Calculations on monoclinic Na3CoF6 (P2_1/c) with r²SCAN+U yield a cell volume per atom of 12.1 Å^3/atom. With DFT (PBEsol), we obtain for orthorhombic RuRhSiAs (Pmn2_1) a cell volume per atom of 14.2 Å^3/atom. With r2SCAN meta-GGA, we obtain for tetragonal PaCo2Si2 (I4/mmm) a cell volume per atom of 14.5 Å^3/atom. When GdVO4 (I41/amd) is measured, the volume is 13.63 Å³/atom (diffraction). With r²SCAN+U, we obtain for scheelite GdVO4 a cell volume per atom of 12.2 Å^3/atom. With r²SCAN+U, we obtain for rhombohedral Ni2MnTeO6 (R3) a cell volume per atom of 10.9 Å^3/atom. With r2SCAN meta-GGA, we obtain for orthorhombic VPdBe (Pnma) a cell volume per atom of 12.2 Å^3/atom. With r2SCAN meta-GGA, we obtain for hexagonal Gd2Ga3Ge (P-6m2) a cell volume per atom of 21.0 Å^3/atom. With r2SCAN meta-GGA, we obtain for tetragonal VCoNi2 (I4/mmm) (without spin polarization) a cell volume per atom of 10.8 Å^3/atom. Calculations on tetragonal LuNiC (P4_2/mmc) with r2SCAN meta-GGA yield a cell volume per atom of 14.1 Å^3/atom. In the lab, BeO (P63mc) shows a volume of 6.90 Å³/atom (diffraction). With r2SCAN meta-GGA, we obtain for BeO (Pnnm) a cell volume per atom of 6.9 Å^3/atom. With r2SCAN meta-GGA, we obtain for rhombohedral Li2MgTi3O8 (R3m) a cell volume per atom of 10.4 Å^3/atom. In the lab, LiTaO3 (R3c) shows a volume of 10.56 Å³/atom (diffraction). Calculations on LiTaO3 (R-3c) with HSE06 hybrid DFT yield a cell volume per atom of 10.6 Å^3/atom. Calculations on hexagonal K2Na4(O2)3 (P-6m2) with HSE06 hybrid DFT yield a cell volume per atom of 14.6 Å^3/atom. In the lab, Sr2Sb2O2Se3 (P21/c) shows a volume of 24.05 Å³/atom (295 K, diffraction). With r2SCAN meta-GGA, we obtain for Sr2Sb2O2Se3 (C2/m) a cell volume per atom of 24.0 Å^3/atom. Calculations on orthorhombic Ba3ThSe7 (Imm2) with r2SCAN meta-GGA yield a cell volume per atom of 32.2 Å^3/atom. Calculations on monoclinic LaSbF6 (Cm) with PBE0 yield a cell volume per atom of 14.4 Å^3/atom. With r²SCAN+rVV10, we obtain for tetragonal YAsTe (P4/nmm) a cell volume per atom of 24.9 Å^3/atom. Calculations on fluorite-type RhH2 with r2SCAN meta-GGA yield a cell volume per atom of 6.8 Å^3/atom. Calculations on tetragonal LiBa2CuN2 (P4_2/mnm) with r2SCAN meta-GGA yield a cell volume per atom of 20.0 Å^3/atom. Experiment gives MnO2 (P42/mnm) a volume of 9.26 Å³/atom (diffraction). With r²SCAN+U, we obtain for monoclinic MnO2 (C2/m) a cell volume per atom of 12.2 Å^3/atom. Calculations on orthorhombic Tc2CoB2 (Immm) with r2SCAN meta-GGA yield a cell volume per atom of 9.7 Å^3/atom. Calculations on orthorhombic ZrCo2NiB2 (Cmmm) with r2SCAN meta-GGA yield a cell volume per atom of 10.2 Å^3/atom. In experiments on SrMo6S8 (R-3), the volume is 18.84 Å³/atom (diffraction). With DFT (PBE), we obtain for SrMo6S8 (R-3) a cell volume per atom of 19.3 Å^3/atom. Calculations on monoclinic Na3ZnNi4O8 (P2/m) with r2SCAN meta-GGA yield a cell volume per atom of 9.6 Å^3/atom. Experiment gives MnSiN2 (Pna21) a volume of 10.83 Å³/atom (diffraction). Calculations on orthorhombic MnSiN2 (Pna2_1) with DFT (PBE) yield a cell volume per atom of 10.7 Å^3/atom. Experiment gives TlPO4 (Cmcm) a volume of 12.73 Å³/atom (diffraction). With r²SCAN+rVV10, we obtain for tetragonal TlPO4 (I-4) a cell volume per atom of 14.3 Å^3/atom. Calculations on rhombohedral NaOsO3 (R-3) with r²SCAN+rVV10 yield a cell volume per atom of 12.3 Å^3/atom. Calculations on tetragonal NbMoO4 (I4_1md) with r2SCAN meta-GGA yield a cell volume per atom of 11.8 Å^3/atom. With r2SCAN meta-GGA, we obtain for RbNaCdO2 (C2/c) a cell volume per atom of 18.0 Å^3/atom. With r2SCAN meta-GGA, we obtain for CsLuCd3S5 (R3m) a cell volume per atom of 26.5 Å^3/atom. Calculations on hexagonal MoKrI3 (P6_3/mmc) with HSE06+D3 yield a cell volume per atom of 36.7 Å^3/atom. With r²SCAN+U, we obtain for tetragonal CaPrCoO4 (I4mm) a cell volume per atom of 11.9 Å^3/atom.